Calculated properties

CdI2-type magnesium iodide in P-3m1, #164 by SCAN → calculated least direct gap 4.49 eV
Ba4B11O20F in Cmc21 by B3LYP → calculated least direct gap 6.83 eV
carobbiite (potassium fluoride), structure from r2SCAN relaxation by DD-r²SCANH → calculated least direct gap 12.16 eV; vs expt.: band gap 10.9 eV
α-aluminum oxide in R-3c, #167 by r²SCAN0 → calculated least direct gap 9.74 eV; vs expt.: band gap 8.7 eV (hR10, ceramic, >99% purity)